Simulation summary

1. PdPtAsI (space group P3m1): DFT (PBEsol) volume per atom 20 Å3/atom
2. CdMgTe$_2$ (space group P3m1): PET-OMat-S (machine-learned potential) volume per atom 35 Å3/atom
3. Co$_2$IrTi (space group P4/mmm): MS2 volume per atom 12 Å3/atom
4. C$_2$NbTa (space group P4/mmm): DFT (PBE) volume per atom 11 Å3/atom
5. CMgSeSn (space group R3m), -1.6% strain applied along the [11$\bar{2}$0] axis: MACE-MPA-0 (machine-learned potential) volume per atom 22 Å3/atom
6. CHf$_2$S$_2$ (space group I4/mmm): r2SCAN+rVV10 volume per atom 20 Å3/atom
7. MoTe$_4$W (space group Cm): DFT-LDA volume per atom 24 Å3/atom
8. NbCoCu (space group Imma): PET-OMat-S (machine-learned potential) volume per atom 13 Å3/atom
9. GaO$_4$ScZn (space group R3m): DFT-LDA volume per atom 11 Å3/atom
10. CdO$_6$Zn$_5$ (space group Cm), ε$_{biax}$ = -1.2% in the (100) plane: revPBE volume per atom 13 Å3/atom
11. HfZrTi2N4 (space group Cmmm), +4.5% biaxial strain in the (001) plane: PW91 volume per atom 12 Å3/atom
12. Al$_2$AsP (space group R3m), ε$_{biax}$ = -2% in the (0001) plane: DFT (PBE) volume per atom 22 Å3/atom
13. CdMg$_2$O$_6$Zn$_3$ (space group Cm): r2SCAN meta-GGA volume per atom 13 Å3/atom
14. O$_6$SnSr$_2$Ta (space group P4/mmm), at p = 5 GPa: DFT (PBE) (remark: doubtful: the k-mesh, or the interpolation on it, may be too coarse) volume per atom 14 Å3/atom
15. BaO$_2$SeZr (space group P4/mmm), at p = 10 GPa: PET-MAD-S 1.6 (machine-learned potential) volume per atom 18 Å3/atom
16. AgAuNi$_4$Sn$_4$ (space group Pm): SevenNet-l3i5 (machine-learned potential) volume per atom 17 Å3/atom
17. L10 IrMn (space group P4/mmm), +1.2% biaxial strain in the (110) plane: DFT (PBE) volume per atom 13 Å3/atom [lab value: unstrained IrMn (P4/mmm): volume 13.53 Å³/atom (diffraction)]
18. HfO$_4$Ti (space group P$\bar{4}$2$_1$m), +1% strain applied along the [100] axis: DFT (PBE) volume per atom 12 Å3/atom
19. Co$_6$MoW (space group P$\bar{6}$m2), +3% strain applied along the [11$\bar{2}$0] axis: SevenNet-0 (machine-learned potential) volume per atom 12 Å3/atom
20. CNNbTi (space group P4/mmm): DFT (PBEsol) volume per atom 10 Å3/atom
21. BaF$_6$Li$_2$Sr (space group P4/mmm): PET-MAD-S 1.6 (machine-learned potential) volume per atom 12 Å3/atom
22. HfSi$_3$V$_2$ (space group Cmmm): DFT (PBEsol) volume per atom 14 Å3/atom
23. cubic BaFeO3 (space group Pm-3m), no spin: DFT (PBE) volume per atom 12 Å3/atom [lab value: BaFeO3 (R3m): volume 13.08 Å³/atom (293 K, diffraction)]
24. Cr$_2$O$_{10}$Sr$_5$V (space group I4mm): PBE+U volume per atom 14 Å3/atom